First-principles data

As measured, CuLuS2 (Pnma) has a volume of 20.06 Å³/atom (diffraction). With r²SCAN, we obtain for CuLuS₂ (space group P3m1, No. 156) a V/N of 19 Å3/atom.

Experimentally, unstrained BN (F-43m) has a volume of 5.91 Å³/atom (diffraction). With GGA-PBEsol, we obtain for cubic boron nitride (-1.2% uniaxial strain along [110]) a V/N of 6 Å3/atom.